{"formula": "FeC2N2S2", "sg": "#2", "xc": "r2SCAN+rVV10", "remark": "doubtful: the cell isn't fully relaxed", "volume per atom [A^3/atom]": 16.0, "expt.": "FeC2N2S2 (C2/m): volume = 16.92 Å³/atom (10 K, diffraction)"}
{"formula": "La6InAgZn4", "sg": "#139", "xc": "PBEsol", "volume per atom [A^3/atom]": 26.1}
{"formula": "Sr6ZrO8", "sg": "#225", "case": "at 2 GPa", "xc": "SCAN+rVV10", "volume per atom [A^3/atom]": 17.0}
{"formula": "α-Ti", "xc": "LDA", "volume per atom [A^3/atom]": 16.1, "expt.": "volume = 17.64 Å³/atom (diffraction)"}
{"formula": "TaGe2", "sg": "P6222", "xc": "SevenNet-0 (machine-learned potential)", "volume per atom [A^3/atom]": 16.4, "expt.": "volume = 15.79 Å³/atom (diffraction)"}
{"formula": "In3GaSe6", "sg": "#146", "xc": "PBEsol", "volume per atom [A^3/atom]": 24.3}
{"formula": "Cu2InGaSe4", "sg": "I-42m", "xc": "HSEsol", "volume per atom [A^3/atom]": 22.6}
{"formula": "Cu2NiSiO4", "sg": "#10", "xc": "PBEsol", "volume per atom [A^3/atom]": 9.9}
{"formula": "Ga2PSb", "sg": "R3m", "case": "-1.2% biaxial strain in the (0001) plane", "xc": "PBEsol", "volume per atom [A^3/atom]": 23.7}
{"formula": "Sr2Cu3Ge", "sg": "R-3m", "xc": "r2SCAN", "volume per atom [A^3/atom]": 19.8}
{"formula": "KInCl3", "sg": "#146", "case": "+0.5% biaxial strain in the (0001) plane", "xc": "r2SCAN", "volume per atom [A^3/atom]": 31.7}
{"formula": "Y6O", "sg": "P-31m", "xc": "SevenNet-l3i5 (machine-learned potential)", "volume per atom [A^3/atom]": 26.9}
{"formula": "Cs3LaSc2S6", "sg": "#8", "xc": "HSE06", "volume per atom [A^3/atom]": 28.1}
{"formula": "MgLa2Y", "sg": "#99", "xc": "OFR2", "volume per atom [A^3/atom]": 31.6}
{"formula": "Ruddlesden-Popper Ba2SnO4", "sg": "I4/mmm", "case": "-1.6% biaxial strain in the (001) plane", "xc": "optB88-vdW", "volume per atom [A^3/atom]": 16.9, "expt.": "unstrained Ba2SnO4 (I4/mmm): volume = 16.17 Å³/atom (diffraction)"}
{"formula": "Rh3Cu6InSn2", "sg": "#12", "xc": "r2SCAN+D3(BJ)-ATM", "volume per atom [A^3/atom]": 14.1}
{"formula": "Sr3ZnO", "sg": "#221", "xc": "r2SCAN", "volume per atom [A^3/atom]": 27.5}
{"formula": "MgHgGe2As4", "sg": "#82", "case": "+2.4% uniaxial strain along [001]", "xc": "PET-OMAD-S (machine-learned potential)", "volume per atom [A^3/atom]": 25.0}
{"formula": "In4Al3P6Sb", "sg": "#8", "xc": "PET-OMAD-S (machine-learned potential)", "volume per atom [A^3/atom]": 24.2}
{"formula": "Ge4STe3", "sg": "C2/m", "xc": "PET-OMat-S (machine-learned potential)", "volume per atom [A^3/atom]": 25.3}
{"formula": "CsRb2ReO4", "sg": "#82", "case": "+1.6% biaxial strain in the (001) plane", "xc": "MACE-MPA-0+D3(BJ) (machine-learned potential)", "volume per atom [A^3/atom]": 22.3}
{"formula": "SrO", "sg": "P63/mmc", "xc": "PET-OMAD-S (machine-learned potential)", "volume per atom [A^3/atom]": 19.8, "expt.": "SrO (Fm-3m): volume = 14.99 Å³/atom (diffraction)"}
{"formula": "NaLiS", "sg": "#129", "xc": "PBEsol", "volume per atom [A^3/atom]": 17.2}
{"formula": "In4Al3Sb6As", "sg": "#160", "xc": "SCAN+rVV10", "volume per atom [A^3/atom]": 31.1}